Within r2SCAN, BaNi2Cu3 [Cmcm] is found to have a hyperbolic bandwidth of 0.00 eV, a C*_ab of 4, a lightness in CIE L*a*b* colour space of 78.8, an a* of 0.00, a yellowness (b*) of 4 and a smallest principal plasma frequency ħω_p of 1.88 eV.
ErAsSe [Pnma, #62] was studied in r²SCAN+rVV10 (remark: without scattering by electrons; metallic, and in good metals electrons carry most of the heat; the lattice part leaves out scattering by electrons, so may be too high), where its aa component of the lattice thermal conductivity tensor at 300 K (BTE with r2SCAN force constants) equals 2.81 W/m·K, its κ_ph(300 K) parallel to b from the Peierls–Boltzmann equation at the r²SCAN level equals 8.69 W/m·K, its κ_L,c(300 K) from DFT (r2SCAN) + phonon BTE equals 7.81 W/m·K, its average lattice thermal conductivity κ_L at 300 K without isotope scattering (Boltzmann transport equation, r2SCAN) equals 6.59 W/m·K and its highest principal lattice thermal conductivity (LTC) at 300 K from an r2SCAN phonon BTE calculation equals 8.69 W/m·K.
Within r²SCAN+rVV10, KAgZrTe₃ (potassium silver zirconium telluride) [P2₁/m, #11] is found to have a magnetic moment per atom of 0.0 Bohr magnetons per atom.
Mg₄ZnSe₅ (magnesium zinc selenide) [Cmc2₁, #36] (temperature: 900, bands: hse06, carriers: holes, doping: 19) was studied in AMSET without the carriers' screening of phonons (r²SCAN's bands fitted to HSE06's, with spin-orbit coupling), where its S (AMSET, p = 10¹⁹ cm⁻³, T = 900 K) equals 501 μV/K, its maximum p-type power factor at 900 K from AMSET equals 4.4 μW/(cm K²), its (S²σ)_max for hole doping along the highest-PF axis (AMSET, T = 900 K) equals 6.8 μW/(cm K²), its AMSET peak σS² along the most favorable axis divided by σS² along the least favorable axis at equal p-type doping and 900 K equals 3.6 and its peak p-type ZT at 900 K with an assumed lattice thermal conductivity equals 0.34.
The (201) surface of P4S3 [Pnma] was studied in r²SCAN+rVV10, where its E_surf equals 0.1 J m-2.
Within r2SCAN, Co₂Sn₃Te₃ (cobalt tin telluride) [R3̄, #148] is found to have a magnetic moment per atom of 0.0 Bohr magnetons per atom.
La₄N₃F [Cmmm, #65] was studied in r2SCAN, where its crystallographic density D_x equals 7.00 g cm⁻³, its energy above the convex hull of competing phases equals 23 meV atom⁻¹, its cohesive energy equals 5.81 eV per atom and its DOS at E_F equals 0.34 per eV per atom.
SrCu₂O₂ (strontium copper oxide) [I4₁/amd, #141] (carriers: both) was studied in PBEsol, with the gap widened to HSE06's, where its electronic dielectric constant with a scissor shift to the HSE06 band gap equals 5.1 and its static relative permittivity ε_r with the bandgap opened to match HSE06 equals 14.4.
A (101̄2)-oriented surface of La-Pd compound LaPd₅ [P6/mmm, #191] was studied in r2SCAN, where its WF equals 4.1 eV.
Within r²SCAN with independent particles and HSE06's gap, where absorption reaches 1 per μm, Cu₂MoO₅ (copper molybdenum oxide) [C2/m, #12] (remark: by direct transitions alone, 0.11 eV above the indirect gap) is found to have an E(α = 1 μm⁻¹) of 3.23 eV.
half-Heusler ZrPtSn was studied in r2SCAN, where its crystallographic density D_x equals 10.37 g cm⁻³, its energy above the convex hull of competing phases equals -267 meV atom⁻¹ and its cohesive energy equals 6.03 eV per atom.
Within r²SCAN, from the optical spectrum, anti-ThCr2Si2-type Er2BiO2 [I4/mmm] is found to have a plasma frequency ω_p of the free electrons of 4.91 eV.
Within AMSET without the carriers' screening of phonons (r²SCAN's bands fitted to HSE06's, with spin-orbit coupling), BiGeTe3 [P-31m] is found to have a S (AMSET, p = 10¹⁹ cm⁻³, T = 600 K) of 194 μV/K, a 1/τ_POP (holes, pure crystal, 600 K) of 106.6 per ps, a Fröhlich scattering fraction for holes in the impurity-free crystal at 600 K of 91 % and a p-type conductivity at p = 10¹⁹ cm⁻³ and 600 K (AMSET) of 62 S/cm.
Within HSE06, zinc selenide [P6₃mc, #186] is found to have a ΔE_f of -0.9 eV per atom. Experimentally, ZnSe (F-43m) has a formation enthalpy of -160 kJ/mol, or -0.85 eV/atom (298 K, thermochemical tables).
Within r2SCAN, Nd₂RuC₄ (neodymium ruthenium carbide) [Ibam, #72] (remark: 4f moments left out) is found to have a magnetic moment per atom of 0.0 Bohr magnetons per atom.
Mg₂VSbO₆ [R3, #146] was studied in r²SCAN+U (remark: without scattering by spins), where its κ_ph,a (300 K, r2SCAN+U BTE) equals 12.89 W/m·K, its lattice contribution to the thermal conductivity along b at 300 K (Peierls–Boltzmann equation, r2SCAN with a Hubbard U correction) equals 12.89 W/m·K, its c-axis lattice thermal conductivity at 300 K from the Boltzmann transport equation with r2SCAN+U equals 13.19 W/m·K, its lattice thermal conductivity along the most conductive direction at 300 K (BTE, r2SCAN+U) equals 13.19 W/m·K and its r2SCAN+U BTE mean phonon thermal conductivity at 300 K neglecting phonon-isotope scattering equals 13.10 W/m·K.
Within r2SCAN, SrPtIn4 [Cmcm] is found to have an rms Fermi velocity of 8.03 10⁵ m/s, an ω_p (E ∥ a) of 5.61 eV, a ħω_p,b of 3.83 eV and a c-axis plasma frequency of 4.83 eV.
Within r2SCAN, YMg2Cr3S8 [R-3m] (remark: without scattering by spins) is found to have an aa component of the lattice thermal conductivity tensor at 300 K (BTE with r2SCAN force constants) of 11.24 W/m·K, a κ_ph(300 K) parallel to b from the Peierls–Boltzmann equation at the r²SCAN level of 11.24 W/m·K, a κ_L,c(300 K) from DFT (r2SCAN) + phonon BTE of 12.29 W/m·K, an average lattice thermal conductivity κ_L at 300 K without isotope scattering (Boltzmann transport equation, r2SCAN) of 11.73 W/m·K and a highest principal lattice thermal conductivity (LTC) at 300 K from an r2SCAN phonon BTE calculation of 12.29 W/m·K.
Within HSE06, SrCa₃Sn₄O₁₂ (strontium calcium tin oxide) [Pm, #6] is found to have a theoretical E_g (direct) of 4.10 eV and a theoretical band gap with SOC of 3.98 eV.
Within r2SCAN, a (110)-oriented surface of CuHg₂BSe₄ [I4̄, #82] is found to have an E_surf of 0.3 J m-2.
Within r²SCAN+rVV10, the Ni-Bi compound Ni₂Bi₃ [R3̄c, #167] is found to have a B_0 of 88 GPa.
HfTiGe4 [Amm2] was studied in r2SCAN, where its crystallographic density D_x equals 8.44 g cm⁻³, its energy above the convex hull of competing phases equals 52 meV atom⁻¹, its cohesive energy equals 4.86 eV per atom and its DOS at E_F equals 0.27 per eV per atom.
Within HSE06, clinosafflorite (cobalt diarsenide) is found to have a theoretical band gap of 0.3 eV. In the lab, it shows a band gap of 0.35 eV (thermal gap, approximate).
the Hg-Pb compound Hg₃Pb₄ [Cm, #8] was studied in r2SCAN, where its crystallographic density D_x equals 12.03 g cm⁻³, its energy above the convex hull of competing phases equals 28 meV atom⁻¹, its cohesive energy equals 1.77 eV per atom and its DOS at E_F equals 0.45 per eV per atom.
double perovskite Ba₂MgTeO₆ was studied in HSE06, where its magnetic moment per atom equals 0.0 Bohr magnetons per atom.
Within r2SCAN, Ba2NpO5 [C2/c] is found to have a magnetic moment per atom of 0.0 Bohr magnetons per atom.
A (102̄)-oriented surface of TbMoO₄F [P2₁/c, #14] was studied in r2SCAN (remark: 4f levels left out), where its IP equals 7.9 eV.
SmNi2Sb2 [P4/nmm] was studied in r2SCAN (remark: 4f moments left out), where its magnetic moment per atom equals 0.0 Bohr magnetons per atom.
lanthanum zirconate pyrochlore was studied in r²SCANh, where its theoretical band gap equals 5.5 eV.
Within HSE06, manganese orthotellurate [R3̄, #148] is found to have a ΔE_f of -1.7 eV per atom.
Within r2SCAN, Si₂BP [I4̄2d, #122] is found to have a magnetic moment per atom of 0.0 Bohr magnetons per atom.
Within r2SCAN, CaSmMgNbO₆ [Pc, #7] is found to have an aa component of the lattice thermal conductivity tensor at 300 K (BTE with r2SCAN force constants) of 3.45 W/m·K, a κ_ph(300 K) parallel to b from the Peierls–Boltzmann equation at the r²SCAN level of 3.07 W/m·K, a κ_L,c(300 K) from DFT (r2SCAN) + phonon BTE of 3.53 W/m·K, a phonon mean-free-path at a normalised accumulated thermal conductivity of 0.5 at 300 K (Peierls–Boltzmann equation, r²SCAN) of 44.3 nm, an average lattice thermal conductivity κ_L at 300 K without isotope scattering (Boltzmann transport equation, r2SCAN) of 3.41 W/m·K and a Γ_4ph/Γ_total of heat-carrying phonons at 300 K (r2SCAN, BTE) of 6.5 %.